Simulation summary

α-tungsten by PBE => Hill-averaged Poisson ratio 0.294, longitudinal sound speed in the polycrystalline material 5.133 km s⁻¹, shear sound speed (polycrystalline) 2.773 km s⁻¹, θD from elastic constants 364.3 K [experimental value: Poisson's ratio = 0.28 (bulk), longitudinal speed of sound = 5.22 km/s (polycrystal, 295 K), transverse speed of sound = 2.9 km/s, Debye temperature = 315 K (average value)]
LiIn3 (Pm-3m) by PBEsol => Hill-averaged Poisson ratio 0.353, longitudinal sound speed in the polycrystalline material 3.042 km s⁻¹, shear sound speed (polycrystalline) 1.449 km s⁻¹, θD from elastic constants 172.6 K
CsCl-type LuAu by vdW-DF-cx => Hill-averaged Poisson ratio 0.331, longitudinal sound speed in the polycrystalline material 3.555 km s⁻¹, shear sound speed (polycrystalline) 1.788 km s⁻¹, θD from elastic constants 216.2 K
half-Heusler ScNiSb by r2SCAN => Hill-averaged Poisson ratio 0.231, longitudinal sound speed in the polycrystalline material 5.639 km s⁻¹, shear sound speed (polycrystalline) 3.337 km s⁻¹, θD from elastic constants 414.7 K
Mg3GaN (Pm-3m, No. 221) by r2SCAN => Hill-averaged Poisson ratio 0.209, longitudinal sound speed in the polycrystalline material 6.972 km s⁻¹, shear sound speed (polycrystalline) 4.229 km s⁻¹, θD from elastic constants 559.7 K
lithium tetrafluoroborate (P-43m, No. 215) by PBEsol => Hill-averaged Poisson ratio 0.330, longitudinal sound speed in the polycrystalline material 4.987 km s⁻¹, shear sound speed (polycrystalline) 2.515 km s⁻¹, θD from elastic constants 391.4 K
cubic Laves phase LuAl2 (Fd-3m, No. 227) by PBEsol => Hill-averaged Poisson ratio 0.199, longitudinal sound speed in the polycrystalline material 5.157 km s⁻¹, shear sound speed (polycrystalline) 3.160 km s⁻¹, θD from elastic constants 390.3 K [experimental value: Debye temperature = 384 K (calorimetric, low-temperature heat capacity)]
LaGe3 (Pm-3m) by r2SCAN => Hill-averaged Poisson ratio 0.261, longitudinal sound speed in the polycrystalline material 4.334 km s⁻¹, shear sound speed (polycrystalline) 2.465 km s⁻¹, θD from elastic constants 291.7 K
zinc-blende GaAs (F-43m) by PBE+D3(BJ) => Hill-averaged Poisson ratio 0.252, theoretical Vickers hardness (Hv, empirical model) 6.240 GPa, longitudinal sound speed in the polycrystalline material 4.900 km s⁻¹, shear sound speed (polycrystalline) 2.824 km s⁻¹, θD from elastic constants 327.4 K [experimental value: Poisson's ratio = 0.24, Knoop hardness = 7.35 GPa (Knoop microindentation), longitudinal speed of sound = 5.24 km/s, transverse speed of sound = 3.35 km/s (single crystal, 300 K, piezoelectrically active shear mode), Debye temperature = 340 K (zincblende)]
cubic perovskite NiAgF3 by r2SCAN (remark: doubtful) => Hill-averaged Poisson ratio 0.379, longitudinal sound speed in the polycrystalline material 4.906 km s⁻¹, shear sound speed (polycrystalline) 2.169 km s⁻¹, θD from elastic constants 319.4 K
diamond cubic tin by r2SCAN => Hill-averaged Poisson ratio 0.256, theoretical Vickers hardness (Hv, empirical model) 3.821 GPa, longitudinal sound speed in the polycrystalline material 3.723 km s⁻¹, shear sound speed (polycrystalline) 2.131 km s⁻¹, θD from elastic constants 214.7 K [experimental value: Debye temperature = 210 K (gray, calorimetric, low-temperature limit); Sn (I41/amd): Vickers hardness = 5 kgf/mm², transverse speed of sound = 1670 m/s (298 K, rolled); Sn (phase not stated): longitudinal speed of sound = 3.32 km/s (plate (bulk) velocity); Sn (tetragonal, I41/amd): Poisson's ratio = 0.33 (298 K)]
Pb4Se3S (Pm-3m) by PBE => Hill-averaged Poisson ratio 0.261, longitudinal sound speed in the polycrystalline material 3.286 km s⁻¹, shear sound speed (polycrystalline) 1.868 km s⁻¹, θD from elastic constants 200.4 K
cesium bismuthide (Fm-3m, No. 225), at 2 GPa by r2SCAN+SOC => Hill-averaged Poisson ratio 0.340
YNiSb (F-43m, No. 216) by LDA => Hill-averaged Poisson ratio 0.249, longitudinal sound speed in the polycrystalline material 5.146 km s⁻¹, shear sound speed (polycrystalline) 2.976 km s⁻¹, θD from elastic constants 363.2 K
AuAg3 (Pm-3m, No. 221), on the lattice of AuZn3 by PBEsol => Hill-averaged Poisson ratio 0.387, longitudinal sound speed in the polycrystalline material 4.886 km s⁻¹, shear sound speed (polycrystalline) 2.097 km s⁻¹, θD from elastic constants 288.6 K
Zr4CoIr3Sb4 (P-43m) by LDA => Hill-averaged Poisson ratio 0.303, longitudinal sound speed in the polycrystalline material 5.214 km s⁻¹, shear sound speed (polycrystalline) 2.773 km s⁻¹, θD from elastic constants 340.9 K